With HSE06+BSE, we obtain for Ca2ScO3Cl (P4/nmm) a BSE refractive index at 589 nm of 2.033.
Calculations on ordered Ge$_{0.5}$Si$_{0.5}$O$_{2}$ (Cmmm) (+1% (001) biaxial strain) with HSE06+BSE yield a BSE refractive index at 589 nm of 1.958.
Calculations on GaAl$_{2}$N$_{3}$ (I$\bar{4}$m2) (+2.4% strain along the [100] axis, no transverse cell relaxation) with HSE06+BSE yield a BSE refractive index at 589 nm of 2.304. As measured, GaAl2N3 (alloy, P63mc) has a refractive index of 2.176 (film, in the basal plane, prism coupling at 632.8 nm).
Calculations on zinc-blende magnesium selenide ((001) biaxial strain, ε$_{∥}$ = +3%, ε$_{⊥}$ = 0) with HSE06+BSE yield a BSE refractive index at 589 nm of 2.494. When unstrained MgSe (rock salt, Fm-3m) is measured, the refractive index is 2.44 (at 589 nm).
With HSE06+BSE, we obtain for strontium hafnate (C2/m) a BSE refractive index at 589 nm of 2.025.
With HSE06+BSE, we obtain for 3C-SiC (F-43m) (+1% biaxial strain in the (110) plane) a BSE refractive index at 589 nm of 2.760. In the lab, unstrained SiC (β, F-43m) shows a refractive index of 2.647 (at 589 nm).
With HSE06+BSE, we obtain for AlBN2 (Pmn21) a BSE refractive index at 589 nm of 2.221.
Calculations on GaAl3N4 (C2/m) (-1% biaxial strain in the (001) plane) with HSE06+BSE yield a BSE refractive index at 589 nm of 2.411.
With HSE06+BSE, we obtain for chalcopyrite magnesium silicon nitride (I$\bar{4}$2d) ((001) biaxial strain, ε$_{∥}$ = +3%, ε$_{⊥}$ = 0) a BSE refractive index at 589 nm of 2.189.
With HSE06+BSE, we obtain for LaPbSbO$_{6}$ (P312) (+1% (11$\bar{2}$0) biaxial strain) a BSE refractive index at 589 nm of 2.101.
With G0W0+BSE, we obtain for CaY$_{2}$SnO$_{6}$ (R3) (+4.5% (10$\bar{1}$0) biaxial strain) a BSE refractive index at 589 nm of 2.060.
Calculations on w-aluminum nitride (+3% shear deformation between [1$\bar{1}$00] and [11$\bar{2}$0]) with HSE06+BSE yield a BSE refractive index at 589 nm of 2.212. In the lab, unstrained AlN (wurtzite, P63mc) shows a refractive index of 2.25 (at 400 nm).
Calculations on MgGa$_{4}$O$_{7}$ (C2/c) (at 1.5 GPa) with HSE06+BSE yield a BSE refractive index at 589 nm of 1.894.
Calculations on L-Mg$_{2}$NF with HSE06+BSE yield a BSE refractive index at 589 nm of 2.005.
With HSE06+BSE, we obtain for magnesium germanium nitride (R$\bar{3}$m) (+3% (10$\bar{1}$0) biaxial strain) a BSE refractive index at 589 nm of 2.588.
With HSE06+BSE, we obtain for SnGeSi$_{2}$O$_{8}$ (P2/m) a BSE refractive index at 589 nm of 1.900.